First-principles data

gamma-manganese(II) selenide, (101̄0) facet, 10.8 Å thick film / r2SCAN (remark: not the ground state) / largest spin moment on one atom 4.490 μB
Pd₈SnSb₂ in C2/m, No. 12, (100) facet, 13.8 Å thick film / r2SCAN / mean distance to the nearest neighbour 2.664 Å / distance between the film's outermost nuclei 12.34 Å / shortest distance between two atoms 2.600 Å
TaNb₂Al in P4/mmm, No. 123, Mo atom occupying a Ta lattice site (Mo_{Ta}), 1 out of 8 / HSE06 / density of states within about 0.4 eV of the Fermi level 0.526 states/eV per atom
Sc3Zr3FeBi2 in P-62m, neutral Sc-on-Zr antisite, 27-atom cell / PBEsol+DMFT (remark: doubtful: the cells may differ in a second way, such as a distortion that only some of them made, so their differences needn't come from the stated change) / largest lasting moment of a d shell in the paramagnet 0.236 μB / largest instantaneous moment of a d shell 1.782 μB
SbSe2 in C2/m, sheet, 2 layers / rev-vdW-DF2 / electron affinity 4.46 eV
potassium lanthanum sulfide in R3̄m, No. 166, Bi atom occupying a La lattice site (Bi_{La}), 1 out of 7 / GW (G₀W₀@HSE06) / calculated widest gap near the Fermi level 4.319 eV / calculated gap between filled and empty levels 4.319 eV; vs measured: KLaS2 (R-3m): band gap = 3.82 eV (doped, band edge in photoluminescence excitation)
Hg₂Zn₃Se₄Te in Cm, No. 8 / PBEsol / volume 26.1 Å³/atom
CoAg₂Cu in R3m, No. 160 / PBEsol / density of states within about 0.2 eV of the Fermi level 0.730 states/eV per atom / mean Fermi velocity 4.086 10⁵ m/s / spin polarisation near the Fermi level -59.66 % / shear modulus (Hill average) 48.69 GPa / Young's modulus (Hill average) 131.6 GPa / elastic constant C11 244.4 GPa
RuAl2 in I4/mmm, Mg substituting for Al, 1 in 18 / LDA (remark: doubtful: it includes the strain energy of another functional's geometry) / substitution energy 0.99 eV
Sc₇Cl₁₂ in R3̄, No. 148, Al atom occupying a Sc lattice site (Al_{Sc}) (6-fold site), 1 out of 14 / PBEsol / substitution energy 3.00 eV
rhombohedral BiAlO₃ in R3c, No. 161, Ag atom occupying an Al lattice site (Ag_{Al}), 1 out of 8 / PBEsol / substitution energy 9.27 eV
Hf₄C₃Ge in P6₃/mmc, No. 194 / r²SCAN-L / density of states within about 0.4 eV of the Fermi level 0.215 states/eV per atom
Sr₄RhPt in C2/c, No. 15 / SevenNet-l3i5 (machine-learned potential) (remark: without LO-TO splitting) / highest zone-center phonon frequency 139 cm-1
Ca₂GaBi₄ in I4/mmm, No. 139 / HSE06 (remark: doubtful) / density of states within about 0.4 eV of the Fermi level 0.363 states/eV per atom
Pd₈AuSn₂ in Immm, No. 71, (001) facet, 12.0 Å thick film / r2SCAN / work function 4.79 eV
silicon monotelluride in R3̄m, No. 166, 2D form, 1 monolayer / rev-vdW-DF2 (remark: doubtful) / work function 3.93 eV
rhombohedral vanadium trioxide, Mn atom occupying a vanadium lattice site (Mn_{V}), 1 out of 16 / r2SCAN / lattice constant a 4.986 Å / lattice constant c 13.96 Å / mean distance from the doped site to its 6 nearest neighbours 2.108 Å / change in volume per atom 0.125 %
Hf₂Se₃Te in Cm, No. 8, neutral missing Hf atom (V_{Hf}) (next to 6 Se), 36 atoms per supercell / r²SCAN+D3(BJ) / calculated widest gap near the Fermi level 0.361 eV / calculated gap between filled and empty levels 0.000 eV
CrNi5 in P4/mmm, (101) surface, 9.5 Å film / r²SCAN+rVV10 (remark: doubtful) / work function 4.51 eV
lithium zinc phosphate in I4̄, No. 82, (100) facet, 7.1 Å thick film / vdW-DF3-opt1 / calculated band gap 3.77 eV
Bi₄Te₄SO in P2/m, No. 10 / HSE06+D3(BJ) / hole mass (harmonic mean over directions) 0.090 m_e
WMoC in P3̄m1, No. 164, (101̄0) facet, 7.9 Å thick film / LDA (remark: doubtful: it includes the strain energy of another functional's geometry) / surface energy 3.64 J/m2
Mg₄Pt₃ in R3̄m, No. 166 / r2SCAN / volume 17.4 Å³/atom
Ti₂W in I4/mmm, No. 139, neutral Ti-on-W antisite defect (Ti_{W}), 27 atoms per supercell / PBEsol / density of states within about 0.4 eV of the Fermi level 1.526 states/eV per atom
CaAl₂Te₄ in I422, No. 97, (100) facet, 16.0 Å thick film / mTASK / ionization energy 6.04 eV
strontium metasilicate in Pm3̄m, No. 221, Au atom occupying a Si lattice site (Au_{Si}), 1 out of 8 / r2SCAN / substitution energy 10.72 eV
Ca₂Ir₃Si in R3̄m, No. 166, neutral H interstitial defect (Hᵢ), 24-atom cell, chemical potentials of the pure elements / BLYP (remark: doubtful: it includes the strain energy of another functional's geometry) / formation energy 0.17 eV
Ba₂MgAl₇ in P4̄m2, No. 115, neutral missing Al atom (V_{Al}) (site 3 of 5), 30-atom cell, chemical potentials of the pure elements / PBEsol / formation energy 1.30 eV
LaAuZn₂Ge in I4mm, No. 107, (100) facet, 4.2 Å thick film / TM / density of states within about 0.2 eV of the Fermi level 0.795 states/eV per atom
Zr7Te in Fm-3m, neutral H interstitial, 32-atom cell / r²SCAN+SOC / density of states within about 0.4 eV of the Fermi level 1.086 states/eV per atom
Zr6IrSb2 in P31m, neutral Sb vacancy, 27-atom cell / HSE06 / density of states within about 0.4 eV of the Fermi level 0.678 states/eV per atom
RbYIn₂Cl₆ in R3, No. 146, neutral missing In atom (V_{In}) (site 1 of 2), 30 atoms per supercell / AM05 / net spin moment of the cell 1 μB / largest spin moment on one atom 0.226 μB